β-BeO, uniaxial strain ∥ [110]: -2%
functional: r2SCAN meta-GGA
softest optical mode frequency at q = 0 (negative if unstable): 184.4 cm⁻¹

trigonal Hf<sub>2</sub>N<sub>2</sub>S [P-3m1, trigonal], uniaxial strain ∥ [0001]: +2.25%
functional: N12
volume: 14 A^3/atom

orthorhombic AgInSn<sub>2</sub> [Pmm2, orthorhombic]
functional: v2-sregTM
average band velocity magnitude at E<sub>F</sub>: 8.969 10⁵ m/s

orthorhombic ordered NaIn<sub>0.5</sub>Ga<sub>0.5</sub>H<sub>2</sub> [Amm2, orthorhombic]
functional: DFT (PBEsol)
electron effective mass m*: 0.12 m_0

tetragonal Co<sub>4</sub>Rh [I4/m, tetragonal], biaxial ε<sub>∥</sub> = +1%, (001) plane
functional: r2SCAN meta-GGA
volume: 12 A^3/atom

tetragonal KLiZnSe<sub>2</sub> [I-4m2, tetragonal], keeping the KLiZnS<sub>2</sub> lattice
functional: HSE06 hybrid DFT
calculated E<sub>g</sub>: 3.3 eV

cubic ordered Ga<sub>0.25</sub>Al<sub>0.75</sub>N [P-43m, cubic], biaxial ε<sub>∥</sub> = +1.5%, (111) plane
functional: DFT (PBEsol)
strain energy: 6.638 meV/atom
average of the two in-plane principal stresses (tension taken as positive): 6.766 GPa

triclinic Hf<sub>2</sub>TiSeS<sub>5</sub> [P1, triclinic]
functional: HSE06+D3(BJ)
volume: 20 A^3/atom

hexagonal Mg<sub>3</sub>BN<sub>3</sub>, biaxial ε<sub>∥</sub> = -1%, (0001) plane
functional: HSE06 hybrid DFT
calculated smallest direct gap: 2.718 eV
strain energy: 1.922 meV/atom
average of the two in-plane principal stresses (tension taken as positive): -2.417 GPa

monoclinic K<sub>4</sub>H<sub>2</sub>ClBr [P2/m, monoclinic], at a pressure of 2 GPa
functional: evGW0@r²SCAN
calculated E<sub>g</sub>: 7.1 eV

IrPb [Cmcm]
functional: DFT-LDA
calculated E<sub>g</sub>: 0.0 eV

tetragonal RhCu [P4mm, tetragonal]
functional: HSE12
calculated E<sub>g</sub>: 0.0 eV

VFeSb [F-43m], -0.8% biaxial strain in the (001) plane
functional: DFT (PBEsol)
calculated smallest direct gap: 0.958 eV

orthorhombic SnO [Pmn2<sub>1</sub>, orthorhombic]
functional: rVV10
volume: 20 A^3/atom
measured: SnO (P4/nmm): volume = 17.46 Å³/atom (diffraction)

tetragonal Zr<sub>2</sub>SiAsTe<sub>2</sub> [P-4m2, tetragonal], biaxial ε<sub>∥</sub> = +1.5%, (001) plane
functional: BEEF-vdW
volume: 25 A^3/atom

rhombohedral K<sub>2</sub>LaTlI<sub>6</sub> [R3, rhombohedral]
functional: r²SCAN+D3(BJ)-ATM
direction-averaged hole mass m<sub>h</sub> (harmonic mean): 1.799 m_0

orthorhombic Ta<sub>2</sub>HfW<sub>5</sub> [Pmm2, orthorhombic]
functional: PET-OMAD-S (machine-learned potential)
shear modulus (VRH average): 94.01 GPa
E<sub>Hill</sub>: 249.2 GPa
VRH Poisson's ratio: 0.325
polycrystalline longitudinal sound velocity: 4.498 km s⁻¹
polycrystalline shear wave velocity: 2.290 km s⁻¹
Debye temperature derived from elastic moduli: 297.7 K

MoNi2Ru [P4/mmm]
functional: BEEF-vdW
volume: 13 A^3/atom

Ga5AlN6 [Cmmm], -1% biaxial strain in the (001) plane
functional: r2SCAN meta-GGA
strain energy: 2.321 meV/atom
average of the two in-plane principal stresses (tension taken as positive): -4.138 GPa

wurtzite CdSe [P63mc], -1% biaxial strain in the (10-10) plane
functional: r2SCAN meta-GGA
volume: 29 A^3/atom
measured: unstrained CdSe (P63mc): volume = 28.05 Å³/atom (diffraction)

monoclinic Sr<sub>2</sub>MnO<sub>3</sub> [C2/m, monoclinic]
functional: DFT (PBEsol)
DOS within ~0.4 eV of E<sub>F</sub>: 0.170 states/eV per atom
spin polarization ratio near the Fermi energy: -32.99 %
ω<sub>max</sub>(Γ) of the simulation cell: 612.9 cm⁻¹
max. atomic spin moment m<sub>s</sub>: 2.755 μB

tetragonal Na<sub>3</sub>VO<sub>4</sub> [I-42m, tetragonal]
functional: r²SCANh
calculated smallest direct gap: 5.426 eV

cubic Mg<sub>4</sub>GaNbO<sub>8</sub> [F-43m, cubic]
functional: r2SCAN meta-GGA
volume: 11 A^3/atom

HfTa2MoO6 [R3]
functional: r2SCAN meta-GGA
remark: doubtful: two programs disagree under PBEsol
DOS within ~0.2 eV of E<sub>F</sub>: 0.120 states/eV per atom
max. atomic spin moment m<sub>s</sub>: 0.702 μB